Simulation summary

Q: What does r2SCAN+D4 give for Ba₄Cl₃F₄I (space group I4mm) (remark: doubtful: it includes the strain energy of another functional's geometry)?
A: The enthalpy of mixing ΔH_mix from the P4/nmm end members BaFI and BaFCl is 29.35 meV per atom.

Q: What does r2SCAN give for layered perovskite KLaO₄Ti?
A: The a is 3.834 Å, the unit-cell parameter c is 13.51 Å, the mass density is 4.847 g/cm^3, the mean nearest-neighbour (NN) spacing is 2.119 Å and the shortest interatomic distance d_min is 1.739 Å.
Measurements on it find a = 3.841, c = 13.47 Å (298 K, diffraction).